DFT results

## ZrSnS₂Se₂, nanosheet
PBEsol results
average DOS within approximately ±0.2 eV of the Fermi level: 0.159 states/eV per atom

## SnO [Cmce], at 2 GPa
PET-OMat-S+D3(BJ) (machine-learned potential) results
mean atomic volume: 16.1 Å3/atom
expt.: SnO (P4/nmm) at ambient pressure: volume 17.48 Å³/atom (diffraction)